DFT results

RPBE run on hexagonal Mo1 N3 Nb2 (P-6m2) finished: DOS near EF (about ±0.4 eV) = 0.357 states/eV per atom
LDA run on rhombohedral Cl6 Cs2 Li1 Lu1 (R-3m) finished: volume per atom = 25.9 Å^3/atom
PBE run on monoclinic Cu5 Pd1 (C2/m), (010)-plane biaxial strain: +1.6% finished: volume per atom = 12.9 Å^3/atom
PBE run on tetragonal C2 Ta1 Zr1 (P4/mmm) finished: volume per atom = 12.0 Å^3/atom
PBE0 run on tetragonal Ba2 O6 Ti1 Zr1 (P4/mmm), +3% axial strain along [110] at fixed cross-section finished: calculated E_gap = 3.88 eV; vs observed: unstrained Ba2 O6 Ti1 Zr1 (alloy, Pm-3m): band gap = 3.3 eV (diffuse reflectance)
LDA run on rhombohedral As1 Br1 K2 Li2 (R3m), external pressure of 1 GPa finished: volume per atom = 28.9 Å^3/atom
PBE run on cubic neodymium iridate (Fd-3m), (001)-plane biaxial strain: +1.5% finished: calculated E_gap = 0.00 eV; vs observed: unstrained Nd2Ir2O7 (pyrochlore, Fd-3m): band gap = 0.04 eV (5 K, optical conductivity)
SevenNet-0+D3(BJ) (machine-learned potential) run on monoclinic Mg1 O6 Sr2 Te1 (C2/m) finished: volume per atom = 12.6 Å^3/atom
r2SCAN run on hexagonal Bi1 Mg1 (P-6m2), (0001)-plane biaxial strain: -2% (remark: doubtful: it relaxed to a cell whose proportions differ from the given one's by over 8%) finished: DOS near EF (about ±0.2 eV) = 0.532 states/eV per atom, mean Fermi speed = 9.268 10⁵ m/s, ΔE vs. the undeformed cell = 1.750 meV per atom, mean in-plane stress σ∥ (positive = tensile) = -0.881 GPa
PBEsol run on rhombohedral Pb1 S1 Se1 Sn1 (R3m), external pressure of 1 GPa finished: volume strain εV = -1.698 %
LDA run on orthorhombic Hf1 Si4 W1 (F222) finished: DOS near EF (about ±0.2 eV) = 0.288 states/eV per atom
r2SCAN run on rhombohedral Mo2 Nb2 W1 (R-3m), (0001)-plane biaxial strain: -1% finished: lattice constant a = 4.495 Å, c = 14.10 Å, calculated density = 11.34 g/cm^3, mean nearest-neighbour distance = 2.744 Å, d_min(Mo–first shell) = 2.732 Å, longest Mo–X distance (X = first-shell neighbor) = 2.837 Å
rigid-ion Morse (force field) run on cubic BaTiO3 (Pm-3m), -2.4% uniaxial strain along [110] finished: ΔE vs. the undeformed cell = 5.679 meV per atom, tension-positive uniaxial stress = -6.022 GPa
rSCAN run on monoclinic O4 Ru1 Ti1 (P21/c) finished: DOS near EF (about ±0.4 eV) = 0.392 states/eV per atom, spin polarisation near the Fermi level = -72.54 %, maximum local spin moment = 1.478 μB
PBEsol run on lacunar spinel Mo4GaSe8, (110)-plane biaxial strain: +1.2% finished: volume per atom = 20.1 Å^3/atom; vs observed: unstrained Mo4GaSe8 (F-43m): volume = 20.20 Å³/atom (65 K, diffraction)
vdW-DF run on Mo1 S4 W1, ultrathin sheet, in-plane uniaxial ε = +3%, ⊥ shortest lattice translation finished: ionisation energy = 5.80 eV